Computed values

At the r2SCAN level, Ba3 O9 Ti1 Zr2 (P-3m1) shows a cell parameter a of 5.841 Å and a unit cell dimension c of 7.161 Å.
According to PBEsol, Bi1 Cd1 Sb1 (P3m1) has a cell parameter a of 4.284 Å, a unit cell dimension c of 5.392 Å, a crystallographic density Dx of 8.587 g/cm³, a ⟨dNN⟩ of 3.012 Å and a minimum interatomic distance of 2.973 Å.
According to r2SCAN+D3(BJ), a Pt-for-Ni substitution in O1-nickel(IV) oxide (P-3m1) (1/9 substitution) has a cell parameter a of 2.815 Å, an average distance from the dopant site to its 6 nearest neighbors of 1.980 Å and a volume change per atom of 2.654 %.
According to r2SCAN, Ga10 Pd1 Sr2 (I4/mmm) has a cell parameter a of 4.385 Å and a unit cell dimension c of 26.98 Å.
According to r2SCAN, Cr7 V1 (Cmmm) has a cell parameter a of 5.688 Å, a b-axis lattice constant of 5.690 Å, a unit cell dimension c of 5.691 Å, a crystallographic density Dx of 7.481 g/cm³, a ⟨dNN⟩ of 2.459 Å and a mean bond length at the V site for 8-fold coordination of 2.472 Å.
According to HSE06, Ag1 As1 Ni2 O6 (R3) has a cell parameter a of 4.909 Å and a unit cell dimension c of 15.03 Å.
At the rVV10 level, Cd1 Pb1 Se1 Te1 (P1) shows a cell parameter a of 4.480 Å, a b-axis lattice constant of 9.921 Å and a unit cell dimension c of 10.18 Å.
At the PBEsol level, a (110) film of Ti3RhPt2 (about 8 Å thick ({110} on the underlying tetragonal axes)) shows a cell parameter a of 3.983 Å, a b-axis lattice constant of 11.19 Å, a ⟨dNN⟩ of 2.668 Å and a vertical distance between the top and bottom atoms of 6.330 Å.
At the r2SCAN+D3(BJ) level, Hf1 Se8 Ta1 Zr2 (C2/m) shows a cell parameter a of 25.58 Å, a b-axis lattice constant of 3.692 Å and a unit cell dimension c of 6.409 Å.
At the r2SCAN level, S substituting for N in MgZr3N (Pmmm) (1 in 6) shows a cell parameter a of 3.368 Å, a b-axis lattice constant of 4.509 Å, a unit cell dimension c of 6.488 Å, an average distance from the dopant site to its 6 nearest neighbors of 2.433 Å and a volume change per atom of 3.020 %.
At the r2SCAN+rVV10 level, an I-for-Te substitution in Ge4 S2 Se1 Te1 (Cc) (1/4 substitution) shows a cell parameter a of 7.575 Å, a b-axis lattice constant of 21.91 Å, a unit cell dimension c of 5.875 Å, an average distance from the dopant site to its 3 nearest neighbors of 2.999 Å and a volume change per atom of -0.691 %.
According to r2SCAN, Ca1 Hf3 N4 (P63/mmc) has a cell parameter a of 3.229 Å and a unit cell dimension c of 21.69 Å.
At the HSE06 level, KAgCO3 (Ibca) shows a cell parameter a of 5.844 Å, a b-axis lattice constant of 6.091 Å and a unit cell dimension c of 20.46 Å. Measurements on it find a = 5.775, b = 5.944, c = 20.389 Å (293 K, diffraction, on the paper's own axes).
According to r2SCAN, K1 Na2 Ni1 O2 (I4/mmm) (remark: doubtful: the run may have ended in a false, metastable or unconverged electronic or spin state) has a cell parameter a of 4.614 Å and a unit cell dimension c of 9.079 Å.
According to PBEsol, a film, in (110) orientation, of Cu1 La3 O6 (~10 Å thick, indexed on the ordered crystal's axes) has a cell parameter a of 6.784 Å, a b-axis lattice constant of 6.823 Å, a ⟨dNN⟩ of 2.071 Å and a vertical distance between the top and bottom atoms of 8.125 Å.
At the r2SCAN level, Ag1 Ga2 Sc2 (C2/m) shows a cell parameter a of 10.34 Å, a b-axis lattice constant of 4.248 Å, a unit cell dimension c of 9.770 Å, a crystallographic density Dx of 5.839 g/cm³, a ⟨dNN⟩ of 2.668 Å and a conventional unit cell angle β of 116.6 deg.